DFT results

[DFT-HSE06] Li2O (P42/mnm, tetragonal), (1 0 0) face, 10.7 Å slab: surface formation energy = 0.88 J/m2
[DFT-r2SCAN] B2Pt5 (P-1, triclinic), neutral Va_B center, 28-atom host supercell: mean outward NN displacement Δr around the defect = -0.068 Å, largest host-atom relaxation distance = 0.159 Å
[DFT (LDA)] CaCuO2 (P4/mmm, tetragonal), Mo_Cu center, site fraction 1/8 (remark: doubtful: it includes the strain energy of another functional's geometry): energy of substitution = -1.69 eV
[PBEsol+DMFT] AlCo2Ir, (110)-oriented film, ≈7-Å-thick layer: maximum long-time d-shell magnetic moment in the paramagnetic phase = 0.488 μ_B, largest equal-time local magnetic moment of any d shell = 1.500 μ_B, quasiparticle mass enhancement factor m*/m_b = 1.515
[DFT-r2SCAN] Al6AuBa (P4/mmm, tetragonal): cell length a = 4.471 Å, unit cell dimension c = 8.495 Å
[DFT-PBEsol] rock-salt BrRb (Fm-3m, cubic), S_Br center, site fraction 1/16: total spin magnetic moment of the cell = 1 μ_B, highest spin moment of any atom = 0.792 μ_B
[DFT-r2SCAN] chalcopyrite AgInS2 (I-42d, tetragonal), Si_In center, site fraction 1/8: cell length a = 5.886 Å, unit cell dimension c = 11.23 Å, doped-site bond distance d_avg, averaged over the 4 nearest neighbours = 2.159 Å, change in cell volume per atom = -1.268 %
[DFT-PBEsol] AuCuSn3 (P-1), neutral Cu-on-Au antisite, 30-atom cell: mean outward NN displacement Δr around the defect = -0.086 Å, largest host-atom relaxation distance = 0.220 Å
[PBEsol+DMFT] NiO4V (C2/m, monoclinic): maximum long-time d-shell magnetic moment in the paramagnetic phase = 0.868 μ_B, largest equal-time local magnetic moment of any d shell = 1.450 μ_B, quasiparticle mass enhancement factor m*/m_b = 2.943
[DFT-HSE06] AgAlS2 (Fdd2, orthorhombic): calculated band gap E_g = 3.17 eV [experiment: AgAlS2 (I-42d): band gap 3.13 eV (single crystal, room-temperature gap)]
[rVV10] Mo3S4Te4V (Imm2, orthorhombic), neutral Va_Mo center (4-fold site), pure-element reservoirs, 24-atom supercell (remark: doubtful: it relaxed to a cell whose proportions differ from the given one's by over 8%): formation energy E_f = 3.21 eV
[DFT-r2SCAN] MnO5Se2 (C2/c, monoclinic), (0 0 1) face, 10.2 Å slab: valence band maximum below the vacuum level = 5.04 eV
[DFT (LDA)] CaLa6Te8 (I4/mmm), neutral H interstitial, 30-atom cell, from the pure elements (remark: doubtful: it includes the strain energy of another functional's geometry): formation energy E_f = -0.23 eV
[DFT-r2SCAN] Ni2Zn2Ge (P-3m1), (10-10) surface, 3.4 Å film: electronic density of states near the Fermi level (within about 0.2 eV) = 0.545 states/eV per atom
[DFT-PBEsol] BaSb2Zn2 (P-3m1, trigonal): average volume per atom = 28.0 Å³/atom
[DFT-PBEsol] Ag4CdGe2S7 (Cc), Pb substituting for Ge (site 2 of 2), 1 in 4: energy of substitution = 1.02 eV
[DFT-PBEsol] NbO8Ta2Ti (Pmm2, orthorhombic): density ρ = 5.104 g/cm³, ⟨d_NN⟩ = 1.917 Å, cell length a = 4.072 Å, length of lattice vector b = 6.652 Å, unit cell dimension c = 7.574 Å, mean separation ⟨d⟩ between tantalum and its 5 closest neighbors = 1.965 Å
[r2SCAN+SOC] Ba2CuN2 (I4/mmm, tetragonal), Sr_Ba center, site fraction 1/10: electronic density of states near the Fermi level (within about 0.4 eV) = 0.591 states/eV per atom
[EAM (force field)] Co3Ni2 (R-3m, rhombohedral): lowest zone-centre optic mode frequency (negative when imaginary) = 78.28 cm-1
[DFT-PBEsol] chalcopyrite AgInSe2 (I-42d, tetragonal), (1 1 0) face, 4.3 Å slab: valence band maximum below the vacuum level = 5.85 eV
[HSEsol] Gd2O5Zr (Cmcm, orthorhombic), (0 0 1) face, 16.3 Å slab: E_vac − E_CBM = 0.90 eV
[MS0] AgLiO4S (I-4, tetragonal), (1 0 0) face, 12.7 Å slab: valence band maximum below the vacuum level = 6.84 eV
[optB86b-vdW] BeCdO2 (I-42d), (110) surface, 4.9 Å film: E_vac − E_CBM = 4.02 eV
[SevenNet-0 (machine-learned potential)] CoPTe (Pbca, orthorhombic): average volume per atom = 16.7 Å³/atom